We ran AM05 on rhombohedral LaAlGa2O6 (R3) and found that its average electron effective mass is 0.33 m₀.
We ran GGA-PBE on monoclinic TiNbVN3 (C2) and found that its magnetic moment is 0.10 Bohr magnetons per atom.
When monoclinic HfZrCuP (P21/m) is calculated with GGA-PBE, the formation enthalpy is -0.82 eV atom⁻¹.
We ran PET-MAD-S 1.6 (machine-learned potential) on orthorhombic Ag3As (Pmm2) (under biaxial strain of -1% in the (001) plane) and found that its mean atomic volume is 17.6 Å³/atom.
We ran r2SCAN+D3(BJ) on cubic CsCdCl3 (under biaxial strain of -1.5% in the (001) plane) and found that its mean atomic volume is 28.1 Å³/atom. Measurements on unstrained CsCdCl3 (Pm-3m) find a volume of 28.12 Å³/atom (diffraction).
We ran GGA-PBEsol on tetragonal GdYSi4 (I-4m2) and found that its mean atomic volume is 18.8 Å³/atom.
When rhombohedral Zr3Si3N8 (R3) is calculated with GGA-PBEsol, the average electron effective mass is 1.05 m₀.
We ran vdW-DF on hexagonal AuZn (P63/mmc) (constrained to the AuSn lattice) and found that its density of states within about 0.2 eV of the Fermi energy is 0.231 states/eV per atom.
We ran MACE-MPA-0 (machine-learned potential) on tetragonal PbSb2Te4 (I-4m2) and found that its lowest q = 0 optical phonon frequency ν_opt (minus sign if imaginary) is -104.1 1/cm.
We ran r²SCAN on tetragonal Pt2GeSi (P4/mmm) (under 2 GPa pressure) and found that its mean atomic volume is 15.4 Å³/atom.
When trigonal TaWCO (P3m1) is calculated with r²SCAN, the calculated bandgap is 0.00 eV.
When rhombohedral NaLiBi2O6 (R3) is calculated with GGA-PBE, the elastic stiffness coefficient c33 is 150.4 GPa, the elastic stiffness coefficient c44 is 68.47 GPa, the Poisson's ratio (Voigt–Reuss–Hill average) is 0.232, the aggregate compressional wave velocity V_P is 4.830 km/s, the v_t (polycrystal) is 2.854 km/s and the elastic Debye temperature θ_D is 399.2 K.